## tetragonal CsReO4(0 0 1) slab (No. 141), film thickness 7.3 Å
DFT (PBEsol) results
ionization energy: 7.35 eV

## KH2CoPO5 (Pmn21), Si substituting for P, 1 in 4
DFT (r2SCAN) results
lattice constant a: 5.543 Å
lattice constant b: 8.295 Å
lattice constant c: 4.756 Å
mean distance from the doped site to its 4 nearest neighbours: 1.639 Å
change in volume per atom: -0.115 %

## gamma′-Ni3Al (No. 221), platinum-on-nickel substitution, 1 out of 24
DFT (PBEsol) results
density of states within about 0.4 eV of the Fermi level: 0.948 states/eV per atom
spin polarisation near the Fermi level: -23.91 %
net spin moment of the cell: 5.468 μB
largest spin moment on one atom: 0.290 μB

## Pt5Zn3 (Cmmm), Hg substituting for Zn (next to 8 Pt and 4 Zn), 8.33% Hg
OFR2 results
density of states within about 0.4 eV of the Fermi level: 0.529 states/eV per atom

## In2Ga2PAs3 (No. 6), tin-on-arsenic substitution (site 6 of 6), 1 out of 12
hybrid DFT (HSE06) results
remark: doubtful: it includes the strain energy of another functional's geometry
substitution energy: 1.76 eV

## Pt6CuNi3Al6 (No. 107)
SOGGA11 results
density of states within about 0.4 eV of the Fermi level: 0.465 states/eV per atom

## Fe2Co3(0001) slab (No. 166), film thickness 10.1 Å
EAM (force field) results
remark: not the ground state
surface energy: 1.32 J/m2

## BaCuN (P-1), neutral O interstitial, 36-atom cell, from the pure elements
vdW-DF2 results
remark: doubtful: it includes the strain energy of another functional's geometry
formation energy: -2.32 eV

## TaMn2Ge (No. 225)
r2SCAN+rVV10 results
volume: 14.3 Å³/atom

## inverse perovskite Ba3PbO (No. 221), antimony-on-lead substitution, 1 out of 7
hybrid DFT (HSE06) results
theoretical gap between filled and empty levels: 0.000 eV

## double perovskite Ba2LuTaO6
DFT (r2SCAN) results
lattice constant a: 8.385 Å
measured: a = 8.376 Å (diffraction)

## Mg3Zn5O8 (No. 6)
SevenNet-0 (machine-learned potential) results
formation energy: -1.91 eV/atom